Computed values

## cotunnite hafnia
MACE-MPA-0 (machine-learned potential) results
volume per atom: 10.1 Å³ per atom
experimental value: HfO2 (P21/c): volume = 11.53 Å³/atom (diffraction)

## Mn2Cd3SeTe4 (I-4m2, No. 119)
PBEsol results
remark: not the ground state
volume per atom: 31.2 Å³ per atom

## MoPt2-type Pt2W, under 12 GPa
EAM (force field) results
volume per atom: 15.2 Å³ per atom

## Cs2RbP (Fm-3m, No. 225)
r²SCAN results
volume per atom: 39.9 Å³ per atom